First-principles data

tetragonal BaCuSF in P4/nmm, No. 129 by r2SCAN meta-GGA => density 5.51 g/cm³, cohesive energy 4.72 eV/atom
orthorhombic Pr2ScRhO6 in Pmc2_1, No. 26 by r2SCAN meta-GGA => formation energy -3.04 eV/atom
orthorhombic RbMgPSe4 in I222, No. 23 by G₀W₀@r2SCAN (with r2SCAN's spin-orbit coupling added) => calculated least direct gap by G0W0 with spin-orbit coupling 3.74 eV, calculated excess of the least direct gap over the band gap by G0W0 with spin-orbit coupling 0.00 eV
tetragonal MgMoO4 in I4_1/amd, No. 141 by r2SCAN, of the electrons alone, at long wavelengths => refractive index 1.839, birefringence 0.042 [expt.: MgMoO4 (C2/m): refractive index = 1.83 (powder, at 589 nm, middle principal value, grain immersion in white light)]
cubic ordered Hf0.5Ti0.5Nb in Fm-3m, No. 225 by r2SCAN meta-GGA => volume 18.7 Å³/atom
tetragonal SrO2 in I4/mmm, No. 139 by r2SCAN meta-GGA => electron effective mass 0.60 m_e
hexagonal ScNbN2 in P6_3/mmc, No. 194 by PBEsol, fully quasi-harmonic => mean linear thermal expansion at 300 K in the full quasi-harmonic approximation by PBEsol 5.5 10⁻⁶/K
triclinic PtSc6Cl10 in P-1, No. 2, gap: G0W0, wavelength: 589, thickness: 30 by an independent-particle absorption spectrum (r2SCAN+rVV10, shifted to G0W0's gap) => calculated height of the onset of absorption above the band gap 0.16 eV, refractive index at 589 nm 2.65, birefringence at 589 nm 0.374
hexagonal MgZnNF in P-6m2, No. 187 by r2SCAN meta-GGA => volume 11.9 Å³/atom
rhombohedral CaSb2S4 in R-3m, No. 166 by r2SCAN meta-GGA => formation energy -0.83 eV/atom
trigonal MgBeIn2Te5 in P3m1, No. 156 by r2SCAN meta-GGA => calculated band gap 0.17 eV
tetragonal NaHg in I4/mmm, No. 139 by r2SCAN meta-GGA => ratio of the second-greatest to the greatest of the three principal plasma energies 1
tetragonal Na2PdH4 in I4/mmm, No. 139 by r2SCAN meta-GGA => density 2.86 g/cm³, energy above competing phases -21 meV/atom
trigonal Lu2PI2 in P-3m1, No. 164 by r2SCAN+rVV10 => formation energy -1.64 eV/atom
inverse trirutile Cr2TeO6 by r2SCAN+U => volume 10.4 Å³/atom [expt.: volume = 10.35 Å³/atom (diffraction)]
rhombohedral RbI2Cl in R3m, No. 160 by r2SCAN+rVV10 => volume 38.5 Å³/atom
monoclinic NaAc2Cu3O6 in C2/m, No. 12 by r2SCAN+rVV10 => width of the clear window above the lowest plasmon 0.35 eV, width of the hyperbolic range of photon energy 1.46 eV, chroma C* 18, lightness L* 39, redness a* 10, yellowness b* -14
Cs2TeSeS in P21 by HSE06 hybrid DFT => calculated band gap 1.84 eV
hexagonal Zr6RuTe2 in P-62m, No. 189 by r2SCAN+rVV10 => calculated band gap 0.00 eV
rhombohedral HBO2 in R3, No. 146 by r2SCAN meta-GGA => electronic permittivity by r2SCAN 2.63
monoclinic HgV2O6 in C2/m, No. 12 by r2SCAN meta-GGA => density 5.53 g/cm³, energy above competing phases -15 meV/atom, cohesive energy 5.04 eV/atom
CsCl-type TmCd in Pm-3m by r2SCAN meta-GGA => density 9.46 g/cm³, energy above competing phases -65 meV/atom, states at Fermi level 0.68 per eV per atom
Yb4Rh7Ge6 in Im-3m by r2SCAN meta-GGA => volume 17.0 Å³/atom [expt.: volume = 16.53 Å³/atom (diffraction)]
tetragonal TiNbMo4 in P4/mmm, No. 123 by DFT (PBEsol) => density 9.28 g/cm³, states at Fermi level 0.57 per eV per atom
tetragonal SrHg2Ge2 in I4/mmm, No. 139 by r2SCAN meta-GGA => magnetic moment 0.00 μB/atom
rhombohedral KIn(CO3)2 in R-3, No. 148 by HSE06 hybrid DFT => calculated band gap 5.39 eV
tetragonal ThBeSn in I4_1md, No. 109 by r2SCAN meta-GGA => density 8.81 g/cm³, energy above competing phases -1 meV/atom, cohesive energy 4.80 eV/atom, states at Fermi level 0.08 per eV per atom
K3TlF4 in R3m by r2SCAN meta-GGA => volume 19.7 Å³/atom
monoclinic AsTeI in C2/m, No. 12 by r2SCAN+rVV10 => lowest optical vibration at Γ 40 cm⁻¹, highest vibration at Γ, with the longitudinal shift 218 cm⁻¹, mean frequency of the polar vibrations 42 cm⁻¹
trigonal AlSiTe3 in P-31m, No. 162 by r2SCAN+rVV10 => density 4.99 g/cm³, energy above competing phases -26 meV/atom, cohesive energy 3.54 eV/atom
SiNCl in Pmmn by HSE06 hybrid DFT => calculated least direct gap 3.49 eV
chalcopyrite CuGaS2 in I-42d by r2SCAN meta-GGA => formation energy -0.71 eV/atom